At the DFT-PBEsol level, tetragonal HfZr$_{2}$N$_{3}$ (I4/mmm) (remark: without LO-TO splitting) shows a highest-frequency Γ mode without LO–TO splitting of 520 cm^-1.

According to DFT-PBEsol, half-Heusler YNiSb (at 3 GPa) (remark: without LO-TO splitting) has a highest-frequency Γ mode without LO–TO splitting of 213 cm^-1.

According to DFT-PBEsol, tetragonal NbSiC (P4/nmm) (remark: without LO-TO splitting) has a highest-frequency Γ mode without LO–TO splitting of 736 cm^-1.

At the DFT-PBE level, cubic WSi (Pm-3m) (remark: without LO-TO splitting) shows a highest-frequency Γ mode without LO–TO splitting of 271 cm^-1.

At the DFT-PBE level, cubic CuY (Pm-3m) (remark: without LO-TO splitting) shows a highest-frequency Γ mode without LO–TO splitting of 139 cm^-1.

According to DFT-PBE, B2 MgAg (remark: without LO-TO splitting) has a highest-frequency Γ mode without LO–TO splitting of 195 cm^-1.

According to DFT-PBEsol, hcp yttrium (P6$_{3}$/mmc) (remark: without LO-TO splitting) has a highest-frequency Γ mode without LO–TO splitting of 154 cm^-1.

According to DFT-PBEsol, cubic CaC$_{6}$ (Pm-3m) (remark: without LO-TO splitting) has a highest-frequency Γ mode without LO–TO splitting of 1334 cm^-1. In experiments on CaC6 (R-3m), the highest zone-centre phonon is 1525 cm⁻¹ (5 K, Raman).

At the DFT (r2SCAN) level, trigonal TiCu (P3m1) (remark: without LO-TO splitting) shows a highest-frequency Γ mode without LO–TO splitting of 275 cm^-1.

According to DFT-PBEsol, MgO (magnesium oxide) (remark: without LO-TO splitting) has a highest-frequency Γ mode without LO–TO splitting of 393 cm^-1. Measurements on it find a highest zone-centre phonon of 396 cm⁻¹ (rocksalt, single crystal, 300 K, infrared spectroscopic ellipsometry).

According to DFT-PBEsol, LiBaAs (P-6m2) (at 0.5 GPa) (remark: without LO-TO splitting) has a highest-frequency Γ mode without LO–TO splitting of 370 cm^-1.

At the PET-OMAD-S (machine-learned potential) level, Ba2CuO2Br (R-3m) (remark: without LO-TO splitting) shows a highest-frequency Γ mode without LO–TO splitting of 640 cm^-1.

According to DFT (r2SCAN), NiSi2 (Fm-3m) (at 2 GPa) (remark: without LO-TO splitting) has a highest-frequency Γ mode without LO–TO splitting of 342 cm^-1.

At the PET-OMAD-S (machine-learned potential) level, Heusler ScCu$_{2}$In (Fm-3m) (remark: without LO-TO splitting) shows a highest-frequency Γ mode without LO–TO splitting of 234 cm^-1.

At the DFT-PBE level, cubic HfNiGe (F-43m) (remark: without LO-TO splitting) shows a highest-frequency Γ mode without LO–TO splitting of 240 cm^-1.

At the WC level, half-Heusler LiMgP (F-43m) (remark: without LO-TO splitting) shows a highest-frequency Γ mode without LO–TO splitting of 345 cm^-1.

At the PET-MAD-S 1.6 (machine-learned potential) level, tetragonal Sb$_{2}$AlNAs$_{2}$ (I-4m2) (remark: doubtful: it relaxed to a cell whose proportions differ from the given one's by over 8%; without LO-TO splitting) shows a highest-frequency Γ mode without LO–TO splitting of 327 cm^-1.

According to DFT-PBE, hexagonal Lu (lutetium) (P6$_{3}$/mmc) (remark: without LO-TO splitting) has a highest-frequency Γ mode without LO–TO splitting of 121 cm^-1.

According to PET-OMAD-S (machine-learned potential), cubic Laves phase NaPt$_{2}$ (remark: without LO-TO splitting) has a highest-frequency Γ mode without LO–TO splitting of 250 cm^-1.

According to PET-OMAD-S (machine-learned potential), wurtzite InAs (P63mc) (remark: without LO-TO splitting) has a highest-frequency Γ mode without LO–TO splitting of 209 cm^-1. In experiments on InAs (P63mc), the highest zone-centre phonon is 217.2 cm⁻¹ (nanostructure, 78 K, Raman scattering).

At the DFT (LDA) level, zinc-blende beryllium selenide (F-43m) (at 5 GPa) (remark: without LO-TO splitting) shows a highest-frequency Γ mode without LO–TO splitting of 560 cm^-1. Experiment gives BeSe (F-43m) a highest zone-centre phonon of 501 cm⁻¹ (film, Raman scattering).

At the SevenNet-l3i5 (machine-learned potential) level, trigonal SnAl$_{2}$C$_{2}$ (P-3m1) (remark: without LO-TO splitting) shows a highest-frequency Γ mode without LO–TO splitting of 645 cm^-1.

According to DFT-PBEsol, cubic K3Sb (Fm-3m) (remark: without LO-TO splitting) has a highest-frequency Γ mode without LO–TO splitting of 117 cm^-1.

According to DFT (r2SCAN), tetragonal PtCoNiAl$_{3}$ (P4mm) (remark: without LO-TO splitting) has a highest-frequency Γ mode without LO–TO splitting of 376 cm^-1.

At the PET-OMat-S (machine-learned potential) level, rhombohedral HfTiGe (R3m) (remark: without LO-TO splitting) shows a highest-frequency Γ mode without LO–TO splitting of 277 cm^-1.

According to DFT-PBEsol, anatase hafnium oxide (remark: without LO-TO splitting) has a highest-frequency Γ mode without LO–TO splitting of 656 cm^-1. As measured, HfO2 (monoclinic, P21/c) has a highest zone-centre phonon of 774 cm⁻¹ (highest Raman-active mode, Raman spectroscopy).

According to PET-OMAD-S (machine-learned potential), tetragonal NbAs (niobium arsenide) (I4$_{1}$md) (remark: without LO-TO splitting) has a highest-frequency Γ mode without LO–TO splitting of 271 cm^-1. Experiment gives it a highest zone-centre phonon of 275 cm⁻¹ (body-centred tetragonal, non-centrosymmetric (C4v), single crystal, 300 K, Raman spectroscopy).

According to DFT-PBE, O3-lithium cobalt oxide (remark: without LO-TO splitting) has a highest-frequency Γ mode without LO–TO splitting of 570 cm^-1. In the lab, LiCoO2 (R-3m) shows a highest zone-centre phonon of 595 cm⁻¹ (rhombohedral layered, Raman spectroscopy).

At the PET-OMAD-S (machine-learned potential) level, zinc-blende AlP (F-43m) (+1.6% biaxial strain in the (110) plane) (remark: without LO-TO splitting) shows a highest-frequency Γ mode without LO–TO splitting of 422 cm^-1. When unstrained AlP (F-43m) is measured, the zone-centre TO phonon is 13.2 THz.

At the DFT-PBEsol level, cubic ZrCu$_{2}$Zn (Fm-3m) (remark: without LO-TO splitting) shows a highest-frequency Γ mode without LO–TO splitting of 224 cm^-1.

At the DFT-PBEsol level, trigonal GaAl$_{2}$P$_{2}$Sb (P3m1) (uniaxial strain ∥ [0001]: +1%) (remark: without LO-TO splitting) shows a highest-frequency Γ mode without LO–TO splitting of 406 cm^-1.

At the DFT-PBEsol level, trigonal CaZn$_{2}$P$_{2}$ (P-3m1) (at 5 GPa) (remark: without LO-TO splitting) shows a highest-frequency Γ mode without LO–TO splitting of 322 cm^-1.